Calculated properties

- Ru1 Si1 V1 in #216: DFT-PBEsol volume 15.1 Å³/atom
- CsCl-type MgRh in Pm-3m: BLYP density of states within about 0.4 eV of the Fermi level 0.836 states/eV per atom
- Al1 C1 N1 Ti1 in #160: DFT-r2SCAN volume 9.4 Å³/atom
- θ-TaN: rev-vdW-DF2 density of states within about 0.2 eV of the Fermi level 0.035 states/eV per atom
- Mo2SbP in P-6m2, on the lattice of Mo2AsP: DFT-PBEsol resistivity times mean free path, ρλ (in the basal plane) 12.64 10⁻¹⁶ Ω m², resistivity times mean free path, ρλ (along c) 7.452 10⁻¹⁶ Ω m²
- GaAl2NP2 in P3m1, -1.5% biaxial strain in the (0001) plane: PBE0 theoretical smallest direct gap 1.515 eV
- rock-salt CaO in Fm-3m, at 16 GPa: DFT (LDA) elastic constant C44 80.22 GPa, Poisson's ratio (Hill average) 0.270, longitudinal speed of sound in a polycrystal 9.307 km/s, transverse speed of sound in a polycrystal 5.227 km/s, elastic Debye temperature 760.2 K; vs experiment: CaO (NaCl type, Fm-3m) at ambient pressure: C44 81 GPa (single crystal, 298 K); CaO (lime, Fm-3m) at ambient pressure: Poisson's ratio 0.21; CaO (rock salt, Fm-3m) at ambient pressure: longitudinal speed of sound 8.118 km/s (298 K, Hill average of single-crystal constants, ultrasonic pulse), transverse speed of sound 4.932 km/s (298 K, Hill average of single-crystal constants, ultrasonic pulse), Debye temperature 673 K (single crystal, 298 K, from elastic constants, Hill average from single-crystal constants)
- A15 Nb3Ir: DFT-PBEsol volume 16.7 Å³/atom; vs experiment: volume 16.92 Å³/atom (diffraction)
- Al1 As1: DFT-PBEsol lattice constant a 5.682 Å, density 3.690 g/cm³, mean distance to the nearest neighbour 2.460 Å, mean distance from As to its 4 nearest neighbours 2.460 Å; vs experiment: a = 5.64 Å (zincblende (B3)), density 3.729 g/cm³ (300 K)
- scheelite-type AgReO4: DFT-r2SCAN (remark: doubtful) mean distance to the nearest neighbour 1.876 Å
- Al2 In1 N1 P2 in #119: DFT (LDA) formation energy -0.57 eV/atom
- AgHgS in Cmcm: PET-OMAD-S (machine-learned potential) (remark: without LO-TO splitting) highest zone-center phonon frequency 304 cm-1
- MgHgSe2 in P-4m2: HSE06@PBE theoretical smallest direct gap 1.479 eV
- B1 ScSb, +0.5% equibiaxial strain in (110): MACE-MPA-0 (machine-learned potential) lowest optical phonon at the zone centre (negative if imaginary) 189.1 cm⁻¹
- Al4 N1 P3 in #160: PET-MAD-S 1.6 (machine-learned potential) shear modulus (Hill average) 50.93 GPa, Young's modulus (Hill average) 129.9 GPa, elastic constant C11 157.6 GPa, elastic constant C12 69.19 GPa, elastic constant C13 48.78 GPa, elastic constant C33 223.5 GPa
- B11 TiCu: DFT-PBEsol lattice constant a 3.078 Å, lattice constant c 5.835 Å, density 6.694 g/cm³, mean distance to the nearest neighbour 2.565 Å; vs experiment: a = 3.107, c = 5.919 Å (γ, B11); TiCu (amorphous): density 6.25 g/cm³
- Hf1 Ni1 Si1 in #216: DFT-PBEsol elastic constant C44 94.67 GPa, Poisson's ratio (Hill average) 0.262, longitudinal speed of sound in a polycrystal 5.596 km/s, transverse speed of sound in a polycrystal 3.178 km/s, elastic Debye temperature 420.9 K
- L12 AlCu3: DFT-PBE volume 12.5 Å³/atom
- rock-salt SrSe, [001] axis strained uniaxially by -0.75%: DFT-PBE theoretical band gap 2.55 eV; vs experiment: unstrained SrSe (NaCl type, Fm-3m): band gap 3.81 eV (single crystal, 2 K, indirect, X conduction band to Gamma valence band)
- Ag2CuIn in I-4m2: DFT-r2SCAN resistivity times mean free path, ρλ (in the basal plane) 8.707 10⁻¹⁶ Ω m², resistivity times mean free path, ρλ (along c) 8.507 10⁻¹⁶ Ω m², Poisson's ratio (Hill average) 0.399
- Cu3 Ni1 in #187: DFT-r2SCAN density of states within about 0.2 eV of the Fermi level 0.488 states/eV per atom, mean Fermi velocity 5.730 10⁵ m/s, Drude plasma energy (mean over directions) 6.583 eV, Drude plasma energy (in the basal plane) 6.917 eV, Drude plasma energy (along c) 5.859 eV, resistivity times mean free path, ρλ (mean over directions) 7.208 10⁻¹⁶ Ω m²
- rhombohedral LaAlO3 in #167, at p = 8 GPa: DFT-PBEsol lattice constant a 5.291 Å, lattice constant c 12.91 Å, density 6.811 g/cm³, mean distance to the nearest neighbour 1.997 Å, shortest distance from Al to its first shell of neighbours 1.875 Å, longest distance from Al to its first shell of neighbours 1.875 Å; vs experiment: LaAlO3 (rhombohedral perovskite, R-3c) at ambient pressure: density 6.51 g/cm³; LaAlO3 (rhombohedrally distorted perovskite, R-3c) at ambient pressure: a = 3.79 Å (pseudo-cubic cell)
- Ga2 Li1 Pt1 in #225: DFT (LDA) volume 13.7 Å³/atom; vs experiment: volume 13.87 Å³/atom (diffraction)
- Sb2 Ti1 in #140, +0.5% equibiaxial strain in (001): PET-OMat-S (machine-learned potential) volume 22.1 Å³/atom; vs experiment: unstrained Sb2 Ti1 (I4/mcm): volume 21.42 Å³/atom (293 K, diffraction)